First-principles data

ordered Mg0.5Zn0.5O in #156, P3m1-ordered, unlike-pair fraction 33% by HSE06@PBE -> calculated band gap 3.3 eV; vs experimental value: Mg0.5Zn0.5O (alloy, P63mc): band gap = 4.5 eV (film)
Au5Sn in #155, +2% strain along the [11-20] axis, no transverse cell relaxation by RPBE -> calculated band gap 0.0 eV; vs experimental value: unstrained Au5Sn (R32): band gap = 0 eV (a metal, no gap)
rock salt indium nitride, under uniaxial strain of -0.8% in the [001] direction by PBEsol (remark: doubtful) -> density of states N(E) averaged over approximately EF ± 0.2 eV 0.021 states/eV per atom
CNZr2 in #123, -1.2% biaxial strain parallel to (001) by SevenNet-l3i5 (machine-learned potential) -> E_strained − E_unstrained 6.001 meV per atom, avg. in-plane stress (+ = tension) -6.476 GPa
LaLu2O6Sc in #156 by revPBE (remark: doubtful: it includes the strain energy of another functional's geometry) -> formation energy from the elements -3.2 eV atom⁻¹
ordered Ge0.4Si0.6 in #8, under 1 GPa pressure by PBE -> a-axis lattice constant 13.03 angstrom, unit cell dimension b 3.936 angstrom, unit-cell parameter c 9.629 angstrom, density ρ 3.547 g/cm3, average distance from each atom to its closest neighbor 2.384 angstrom, minimum first-shell coordination distance d_min of Si 2.355 angstrom
WTeMo2O12 in Cm, -0.5% biaxial strain in the (001) plane by optB88-vdW (remark: doubtful: the gap is so narrow that the bands may be inverted) -> harmonic mean of the directional hole effective masses 1.707 m0
AlB2InN4 in #156 by PET-OMAD-S (machine-learned potential) (remark: without LO-TO splitting) -> highest Γ-point phonon frequency 1139 cm^-1